Computed values

cubic Fe3Sn (space group Fm-3m, no. 225) by PBEsol -> volume 13.0 Å³/atom; vs experiment: Fe3Sn (P63/mmc): volume 13.98 Å³/atom (diffraction)
TaW3 (space group R-3m), (0001) surface, 5.6 Å film by PBE -> mean distance to the nearest neighbour 2.585 Å, distance between the film's outermost nuclei 4.330 Å, shortest distance between two atoms 2.517 Å
FeCoNi (space group I4mm), (110) surface, 6.9 Å film by SevenNet-0 (machine-learned potential) -> surface energy 1.90 J/m2
cubic Ti4Pt4SnPb3 (space group P-43m, no. 215) by PBE -> mean electron effective mass 0.59 m_e
monoclinic CoNi5Cu2 (space group Pm, no. 6) by PET-OMat-S (machine-learned potential) -> formation energy 0.03 eV/atom
Al2PAs (space group R3m), (11-20) surface, 9.9 Å film by PBE+D3 (remark: doubtful: it includes the strain energy of another functional's geometry) -> surface energy 1.00 J/m2
rhombohedral GeS (space group R3m, no. 160), 2D sheet, 2 layers thick by PBE0@PBE -> calculated smallest direct gap 3.298 eV; vs experiment: bulk GeS (Pnma): smallest direct gap 1.7 eV (single crystal, 20 K, photoreflectance)
hexagonal Y3Ag3PbSi2 (space group P-6, no. 174) by r2SCAN (remark: doubtful: the average over energy may be far from the value at the Fermi level itself, and can even change the other way) -> density of states within about 0.4 eV of the Fermi level 0.182 states/eV per atom
CuAl2-type CrSb2 (space group I4/mcm), (101) surface, 10.6 Å film by PBEsol -> mean distance to the nearest neighbour 2.706 Å, distance between the film's outermost nuclei 9.113 Å, shortest distance between two atoms 2.665 Å
orthorhombic BaPbTi2O6 (space group Pmm2, no. 25) by MACE-MPA-0 (machine-learned potential) -> volume 14.1 Å³/atom
rhombohedral HoScSb2 (space group R-3m, no. 166) by MACE-MPA-0 (machine-learned potential) -> volume 27.4 Å³/atom
TaSi3C4 (space group P3m1), Nb substituting for Ta, 1 in 4 by GFN1-xTB (tight binding) -> density of states within about 0.4 eV of the Fermi level 0.333 states/eV per atom
trigonal ordered ZnSe0.5Te0.5 (space group P3m1, no. 156) by PBEsol -> hole mass (harmonic mean over directions) 0.204 m_e, shear modulus (Hill average) 25.11 GPa, Young's modulus (Hill average) 65.56 GPa, elastic constant C11 91.15 GPa, elastic constant C12 41.58 GPa
hexagonal MnCoP (space group P-62m, no. 189) by r2SCAN -> net magnetic moment 1.04 μB/atom; vs experiment: MnCoP (Pnma): saturation moment per atom 1.01 μB (powder, magnetization)
rock-salt PbTe by PBEsol -> calculated smallest direct gap 0.650 eV; vs experiment: smallest direct gap 0.32 eV (rocksalt, 300 K)
monoclinic InGa2Sb3(010) slab (space group Cm, no. 8), d_slab = 6.7 Å by r2SCAN -> electron affinity 4.62 eV